DFT results

As measured, W (Im-3m) has a longitudinal speed of sound of 5.22 km/s (polycrystal, 295 K), a transverse speed of sound of 2890 m/s (298 K, annealed) and a Debye temperature of 383 K (A2). At the CHGNet 0.3.0 (machine-learned potential) level, wolfram shows a longitudinal wave velocity of the polycrystalline aggregate of 4.214 km s⁻¹, a polycrystalline transverse sound velocity of 1.684 km s⁻¹ and a θ_D from elastic constants of 224.6 K.
As measured, CoSi2 (Fm-3m) has a Debye temperature of 510 K. According to MACE-MPA-0 (machine-learned potential), fluorite-type cobalt disilicide has a longitudinal wave velocity of the polycrystalline aggregate of 7.693 km s⁻¹, a polycrystalline transverse sound velocity of 3.852 km s⁻¹ and a θ_D from elastic constants of 547.6 K.
According to GGA-PBEsol, the tin silicide SnSi7 in #215 (on the lattice of GeSi7) has a longitudinal wave velocity of the polycrystalline aggregate of 7.386 km s⁻¹, a polycrystalline transverse sound velocity of 3.990 km s⁻¹ and a θ_D from elastic constants of 485.6 K.
According to MACE-MPA-0 (machine-learned potential), La2ScAlO6 in Fm-3m has a longitudinal wave velocity of the polycrystalline aggregate of 7.011 km s⁻¹, a polycrystalline transverse sound velocity of 3.860 km s⁻¹ and a θ_D from elastic constants of 557.5 K.
According to GFN1-xTB (tight binding), zinc-blende SiGe has a longitudinal wave velocity of the polycrystalline aggregate of 5.950 km s⁻¹, a polycrystalline transverse sound velocity of 3.274 km s⁻¹ and a θ_D from elastic constants of 381.3 K.
In experiments on SrHfO3 (orthorhombic perovskite, Pnma), the longitudinal speed of sound is 6118 m/s (ceramic, 298 K, 91% dense, ultrasonic pulse-echo), the transverse speed of sound is 3531 m/s (ceramic, 298 K, 91% dense, ultrasonic pulse-echo) and the Debye temperature is 490 K (ceramic, from elastic constants, 91% dense, ultrasonic pulse-echo). At the MACE-MPA-0 (machine-learned potential) level, cubic SrHfO3 in Pm-3m shows a longitudinal wave velocity of the polycrystalline aggregate of 6.344 km s⁻¹, a polycrystalline transverse sound velocity of 3.669 km s⁻¹ and a θ_D from elastic constants of 500.8 K.
In experiments on HfZn2 (Fd-3m), the Debye temperature is 289 K (calorimetric, low-temperature thermal measurement). According to SevenNet-0 (machine-learned potential), C15 HfZn2 in Fd-3m has a longitudinal wave velocity of the polycrystalline aggregate of 3.863 km s⁻¹, a polycrystalline transverse sound velocity of 1.674 km s⁻¹ and a θ_D from elastic constants of 220.7 K.
At the PET-OMat-S+D3(BJ) (machine-learned potential) level, Hg4Te3Se in #215 shows a longitudinal wave velocity of the polycrystalline aggregate of 2.690 km s⁻¹, a polycrystalline transverse sound velocity of 1.268 km s⁻¹ and a θ_D from elastic constants of 131.5 K.
In experiments on SrSi2 (P4332), the Debye temperature is 380 K (polycrystal, from elastic constants, quoted from Hashimoto et al.). At the r2SCAN meta-GGA level, SrSi2 in P4332 shows a longitudinal wave velocity of the polycrystalline aggregate of 5.696 km s⁻¹, a polycrystalline transverse sound velocity of 3.221 km s⁻¹ and a θ_D from elastic constants of 373.2 K.
In the lab, SrMoO3 (Pm-3m) shows a Debye temperature of 510 K (polycrystal, 89% dense, from elastic constants, ultrasonic pulse-echo sound speeds). At the PET-OMat-S (machine-learned potential) level, cubic strontium molybdenum trioxide in #221 shows a longitudinal wave velocity of the polycrystalline aggregate of 6.217 km s⁻¹, a polycrystalline transverse sound velocity of 3.010 km s⁻¹ and a θ_D from elastic constants of 423.5 K.
According to SevenNet-0 (machine-learned potential), SnSiO4 in #216 has a longitudinal wave velocity of the polycrystalline aggregate of 7.232 km s⁻¹, a polycrystalline transverse sound velocity of 3.049 km s⁻¹ and a θ_D from elastic constants of 361.8 K.
At the SevenNet-0+D3(BJ) (machine-learned potential) level, half-Heusler TiNiSi shows a longitudinal wave velocity of the polycrystalline aggregate of 6.414 km s⁻¹, a polycrystalline transverse sound velocity of 2.839 km s⁻¹ and a θ_D from elastic constants of 396.1 K.
When CuBr (F-43m) is measured, the longitudinal speed of sound is 3.33 km/s (single crystal, low temperature, resonant Brillouin scattering) and the Debye temperature is 207 K (300 K). According to SevenNet-0 (machine-learned potential), γ-CuBr in F-43m has a longitudinal wave velocity of the polycrystalline aggregate of 3.521 km s⁻¹, a polycrystalline transverse sound velocity of 1.257 km s⁻¹ and a θ_D from elastic constants of 149.2 K.
As measured, Co (P63/mmc) has a longitudinal speed of sound of 5.827 km/s (298 K), a transverse speed of sound of 3000 m/s and a Debye temperature of 385 K (moderate-temperature value). According to PET-OMat-S (machine-learned potential), cobalt metal in #227 has a longitudinal wave velocity of the polycrystalline aggregate of 5.674 km s⁻¹, a polycrystalline transverse sound velocity of 3.006 km s⁻¹ and a θ_D from elastic constants of 444.4 K.
At the PET-OMat-S (machine-learned potential) level, the lanthanum manganese iron oxide La2MnFeO6 in #225 shows a longitudinal wave velocity of the polycrystalline aggregate of 5.271 km s⁻¹, a polycrystalline transverse sound velocity of 2.841 km s⁻¹ and a θ_D from elastic constants of 411.1 K.
According to GGA-PBEsol, cubic Laves phase CaAl2 has a longitudinal wave velocity of the polycrystalline aggregate of 6.925 km s⁻¹, a polycrystalline transverse sound velocity of 4.254 km s⁻¹ and a θ_D from elastic constants of 507.2 K.
Experiment gives unstrained ZnSe (F-43m) a longitudinal speed of sound of 4.27 km/s (298 K), a transverse speed of sound of 2.46 km/s and a Debye temperature of 273 K (from elastic constants, from measured elastic constants). At the MACE-MPA-0+D3(BJ) (machine-learned potential) level, zinc monoselenide in #119 (on the lattice of MnSe) (remark: doubtful) shows a longitudinal wave velocity of the polycrystalline aggregate of 3.835 km s⁻¹, a polycrystalline transverse sound velocity of 2.270 km s⁻¹ and a θ_D from elastic constants of 255.1 K.
According to GGA-PBEsol, cubic germanium(II) sulfide in #225 has a longitudinal wave velocity of the polycrystalline aggregate of 5.630 km s⁻¹, a polycrystalline transverse sound velocity of 3.439 km s⁻¹ and a θ_D from elastic constants of 424.1 K.
As measured, V (Im-3m) has a longitudinal speed of sound of 6 km/s (polycrystal, 293 K), a transverse speed of sound of 2775 m/s (polycrystal) and a Debye temperature of 380 K (bcc, calorimetric). At the MACE-MPA-0 (machine-learned potential) level, body-centered cubic vanadium metal shows a longitudinal wave velocity of the polycrystalline aggregate of 5.759 km s⁻¹, a polycrystalline transverse sound velocity of 1.780 km s⁻¹ and a θ_D from elastic constants of 255.4 K.
According to MACE-MPA-0 (machine-learned potential), cubic perovskite magnesium metastannate has a longitudinal wave velocity of the polycrystalline aggregate of 7.472 km s⁻¹, a polycrystalline transverse sound velocity of 4.080 km s⁻¹ and a θ_D from elastic constants of 575.9 K.
At the PET-OMat-S (machine-learned potential) level, intermetallic LiMgPtSn in #216 shows a longitudinal wave velocity of the polycrystalline aggregate of 3.934 km s⁻¹, a polycrystalline transverse sound velocity of 2.036 km s⁻¹ and a θ_D from elastic constants of 263.7 K.
In experiments on unstrained CsBr (CsCl type, Pm-3m), the longitudinal speed of sound is 2.491 km/s (single crystal, 286 K, Hill average of single-crystal constants, ultrasonic pulse), the transverse speed of sound is 1.413 km/s (single crystal, 286 K, Hill average of single-crystal constants, ultrasonic pulse) and the Debye temperature is 130 K (calorimetric). According to PET-MAD-S 1.6 (machine-learned potential), caesium bromide in #221 (on the lattice of TlBr) has a longitudinal wave velocity of the polycrystalline aggregate of 3.542 km s⁻¹, a polycrystalline transverse sound velocity of 1.903 km s⁻¹ and a θ_D from elastic constants of 198.8 K.
According to PET-OMat-S (machine-learned potential), intermetallic Ni2InSn in #225 has a longitudinal wave velocity of the polycrystalline aggregate of 3.976 km s⁻¹, a polycrystalline transverse sound velocity of 1.623 km s⁻¹ and a θ_D from elastic constants of 218.1 K.
At the SevenNet-l3i5 (machine-learned potential) level, cubic perovskite AgMgF3 shows a longitudinal wave velocity of the polycrystalline aggregate of 5.022 km s⁻¹, a polycrystalline transverse sound velocity of 2.705 km s⁻¹ and a θ_D from elastic constants of 385.6 K.
In the lab, Pd (Fm-3m) shows a longitudinal speed of sound of 4.54 km/s (fcc, 293 K), a transverse speed of sound of 1900 m/s (fcc) and a Debye temperature of 274 K (fcc). According to GFN1-xTB (tight binding), palladium has a longitudinal wave velocity of the polycrystalline aggregate of 3.863 km s⁻¹, a polycrystalline transverse sound velocity of 1.065 km s⁻¹ and a θ_D from elastic constants of 144.0 K.
At the MACE-MPA-0 (machine-learned potential) level, the calcium strontium ruthenium oxide CaSrRu2O6 in #225 shows a longitudinal wave velocity of the polycrystalline aggregate of 6.518 km s⁻¹, a polycrystalline transverse sound velocity of 3.018 km s⁻¹ and a θ_D from elastic constants of 437.1 K.
As measured, unstrained GaP (F-43m) has a longitudinal speed of sound of 6.33 km/s and a transverse speed of sound of 3.75 km/s. As measured, unstrained GaP (sphalerite, F-43m) has a Debye temperature of 446 K. At the PET-MAD-S 1.6 (machine-learned potential) level, gallium monophosphide (on the lattice of GaAs) shows a longitudinal wave velocity of the polycrystalline aggregate of 5.397 km s⁻¹, a polycrystalline transverse sound velocity of 3.473 km s⁻¹ and a θ_D from elastic constants of 400.2 K.
According to SevenNet-l3i5 (machine-learned potential), intermetallic Na2InGa in #216 has a longitudinal wave velocity of the polycrystalline aggregate of 2.634 km s⁻¹, a polycrystalline transverse sound velocity of 1.107 km s⁻¹ and a θ_D from elastic constants of 129.7 K.
At the MACE-MPA-0 (machine-learned potential) level, Sr2WReO6 in Fm-3m shows a longitudinal wave velocity of the polycrystalline aggregate of 5.324 km s⁻¹, a polycrystalline transverse sound velocity of 2.648 km s⁻¹ and a θ_D from elastic constants of 371.8 K.
At the DFT-LDA level, the lithium mercury phosphide LiHgP in #216 (remark: doubtful) shows a longitudinal wave velocity of the polycrystalline aggregate of 3.956 km s⁻¹, a polycrystalline transverse sound velocity of 2.231 km s⁻¹ and a θ_D from elastic constants of 281.4 K.
According to GGA-PBEsol, lutetium(III) nitride in #225 has a longitudinal wave velocity of the polycrystalline aggregate of 5.782 km s⁻¹, a polycrystalline transverse sound velocity of 3.594 km s⁻¹ and a θ_D from elastic constants of 502.1 K.
According to GGA-PBEsol, antiperovskite Sc3AlC in Pm-3m has a longitudinal wave velocity of the polycrystalline aggregate of 8.317 km s⁻¹, a polycrystalline transverse sound velocity of 5.213 km s⁻¹ and a θ_D from elastic constants of 653.6 K.